DFT results

PtNiTa (C2/m, No. 12), +3% biaxial strain parallel to (001) by optPBE-vdW -> electronic DOS in a window of about ±0.4 eV centered on the Fermi energy 0.566 states/eV per atom
L12 Co3Al, -1.5% biaxial strain parallel to (001) by PBEsol+SOC -> magnetic moment 0.94 μB/atom
Ni6PdIr2Fe3 (Pmm2, No. 25), using the Fe3Co2PdNi6 cell parameters by DFT-PBEsol -> magnetic moment 1.02 μB/atom
ZrU2 (P6/mmm, No. 191) by LAK -> E_f 0.14 eV atom⁻¹
Al6Pt2CoRu (P3m1, No. 156) by DFT (r2SCAN) -> calculated density 7.807 g/cm³, mean nearest-neighbour (NN) spacing 2.483 Å, unit-cell edge length a 4.135 Å, lattice parameter c 10.23 Å, mean distance d_avg of the 11 nearest atoms from the Pt site 2.659 Å
Hg4Mg2Se5S (P1, No. 1) by hybrid DFT (HSE06) -> me* 0.08 m_0
Zn2Cd2Se3Te (P3m1, No. 156) by WC (remark: doubtful: it includes the strain energy of another functional's geometry) -> E_f -0.49 eV atom⁻¹
ordered Hf0.5Ti2.5C2 (P3m1, No. 156) by AM05 (remark: doubtful: it includes the strain energy of another functional's geometry) -> E_f -0.71 eV atom⁻¹
Cu2MoSe4 (I-42m) by DFT (LDA) -> reciprocal of the direction-averaged inverse hole effective mass 0.588 m_0, Voigt–Reuss–Hill shear modulus 20.31 GPa, VRH Young's modulus 50.93 GPa, elastic modulus C11 110.7 GPa, elastic modulus C12 16.33 GPa
RuPd2ZrSi4 (Pm, No. 6) by MACE-MPA-0 (machine-learned potential) -> volume per atom 15.5 Å3/atom
LiPtLa2Mg4 (Amm2, No. 38) by PET-OMAD-S (machine-learned potential) -> Voigt–Reuss–Hill shear modulus 17.06 GPa, VRH Young's modulus 45.19 GPa, ν (Hill average) 0.325, longitudinal sound velocity vl (polycrystalline) 3.622 km/s, polycrystalline transverse sound velocity 1.846 km/s, elastic-constant Debye temperature TD 213.7 K
wolframite-type gallium tantalate (P2/c, No. 13) by hybrid DFT (HSE06) -> theoretical E_gap 5.20 eV; vs expt.: band gap 4.61 eV (powder, diffuse reflectance)